First-principles data

SrAs2 (P21/m)
functional: AM05
density of states within about 0.2 eV of the Fermi level: 0.142 states/eV per atom

CaO2Sr (P4/mmm, #123)
functional: LDA
volume: 14.9 Å³ per atom

Cd4HgS4Te (Imm2, #44), biaxial ε_∥ = +2%, (001) plane
functional: PBEsol
remark: without LO-TO splitting
highest zone-center phonon frequency: 269 cm⁻¹

Pt3Ta4 (P6/mmm, #191)
functional: HSE06
density of states within about 0.2 eV of the Fermi level: 0.412 states/eV per atom

BaMg2P2 (P-3m1, #164)
functional: DD-RSH-CAM
calculated smallest direct gap: 2.545 eV

AlGaIn3N5 (R3m, #160), biaxial ε_∥ = -3%, (10-10) plane
functional: PET-OMat-S (machine-learned potential)
remark: without LO-TO splitting
highest zone-center phonon frequency: 779 cm⁻¹

CoCrNb (Imma, #74), 12 GPa
functional: optB88-vdW
density of states within about 0.2 eV of the Fermi level: 1.317 states/eV per atom

AsKLiNa (R3m, #160)
functional: PBEsol on HSE06 bands + spin-orbit coupling
electron mobility at 300 K (mean over directions): 468.8 cm²/(V s)
electron mobility at 300 K (in the basal plane): 506.5 cm²/(V s)
electron mobility at 300 K (along c): 393.3 cm²/(V s)
hole mobility at 300 K (mean over directions): 22.01 cm²/(V s)
hole mobility at 300 K (in the basal plane): 32.57 cm²/(V s)
hole mobility at 300 K (along c): 0.899 cm²/(V s)

CsRbH2Po2 (Amm2)
functional: PBEsol
density of states within about 0.4 eV of the Fermi level: 0.438 states/eV per atom
energy of mixing from RbHPo and CsHPo in the Amm2 structure: 3.972 meV/atom

HfSSe (P3m1, #156), biaxial ε_∥ = -0.8%, (0001) plane
functional: r²SCAN+D3(BJ)
calculated smallest direct gap: 1.287 eV

γ′-trinickel aluminide (Pm-3m, #221)
functional: r²SCAN+SOC
density of states within about 0.2 eV of the Fermi level: 0.588 states/eV per atom
largest spin moment on one atom: 0.323 μB
largest orbital moment on one atom, in size: 0.020 μB
experiment: ordered moment = 0.075 μB (cubic Cu3Au type (L1_2), for Ni, magnetisation)

Cu3MoAs2 (P-4m2)
functional: PET-OMat-S (machine-learned potential)
bulk modulus: 125 GPa

Ta5Co (P2/m)
functional: r²SCAN
lattice constant a: 4.513 Å
lattice constant b: 4.496 Å
lattice constant c: 5.466 Å
density: 15.84 g/cm³
mean distance to the nearest neighbour: 2.754 Å
mean distance from Co to its 8 nearest neighbours: 2.758 Å

CuPtSrZn (R3m, #160)
functional: r²SCAN
volume: 21.4 Å³ per atom

BaN2Zr (P4/nmm, #129)
functional: r²SCAN
calculated band gap: 1.47 eV
experiment: band gap = 1.97 eV (polycrystal, optical absorption edge)

Mg3N2 (R-3c), -0.5% uniaxial strain along [0001]
functional: r²SCAN
volume: 11.9 Å³ per atom

Ag2BScSe4 (I-4, #82)
functional: PBEsol
hole mass (harmonic mean over directions): 1.756 m_e
shear modulus (Hill average): 11.12 GPa
Young's modulus (Hill average): 31.64 GPa
elastic constant C11: 75.26 GPa
elastic constant C12: 61.21 GPa

Mn2O6Zr (P-31m, #162)
functional: r²SCAN
remark: not the ground state
hole mass (harmonic mean over directions): 1.612 m_e
largest spin moment on one atom: 2.609 μB

SrNi2Al9 (P6/mmm)
functional: TM
density of states within about 0.4 eV of the Fermi level: 0.350 states/eV per atom

Mg4N6NbTa (Cm, #8), 2.5 GPa
functional: r²SCAN
lattice constant a: 6.379 Å
lattice constant b: 10.52 Å
lattice constant c: 4.309 Å
density: 5.228 g/cm³
mean distance to the nearest neighbour: 2.001 Å
shortest distance from Nb to its first shell of neighbours: 1.911 Å

Pd7Zn (I4/mmm)
functional: GFN1-xTB (tight binding)
elastic constant C44: 24.29 GPa
Poisson's ratio (Hill average): 0.445
longitudinal speed of sound in a polycrystal: 3.566 km/s
transverse speed of sound in a polycrystal: 1.123 km/s
elastic Debye temperature: 152.3 K

As4MgPb2Zn (I-4, #82)
functional: PET-OMat-S (machine-learned potential)
shear modulus (Hill average): 19.40 GPa
Young's modulus (Hill average): 50.66 GPa
elastic constant C11: 57.31 GPa
elastic constant C12: 35.51 GPa
elastic constant C13: 35.53 GPa
elastic constant C33: 64.08 GPa

BePbS2 (C2/m, #12)
functional: PBEsol
volume: 20.5 Å³ per atom

MoSe4Zr (Pmmn, #59)
functional: GFN1-xTB (tight binding)
remark: doubtful: it relaxed to a cell whose proportions differ from the given one's by over 8%; without LO-TO splitting
highest zone-center phonon frequency: 251 cm⁻¹

Ba2O6TaZr (Fm-3m, #225)
functional: r²SCAN
density of states within about 0.2 eV of the Fermi level: 0.198 states/eV per atom

Ca2O3S3 (C2, #5)
functional: r²SCAN
formation energy: -1.55 eV per atom

Mg4ZnS5 (R-3m)
functional: AM05
hole mass (harmonic mean over directions): 0.865 m_e

AgPtZr6 (Pm-3, #200)
functional: HSE06
formation energy: -0.30 eV per atom

MoNiTi2 (P4/mmm, #123)
functional: LDA
volume: 13.8 Å³ per atom

BiBr3Cl3Li2Rb (P1, #1), biaxial ε_∥ = +1%, (100) plane
functional: evGW0@r²SCAN
calculated band gap: 5.98 eV

BiO3Y (R-3, #148)
functional: PBEsol
volume: 15.2 Å³ per atom

VFeSb (P63/mmc), -3% uniaxial strain along [1-100]
functional: HISS
remark: doubtful
net magnetic moment: 0.85 μB per atom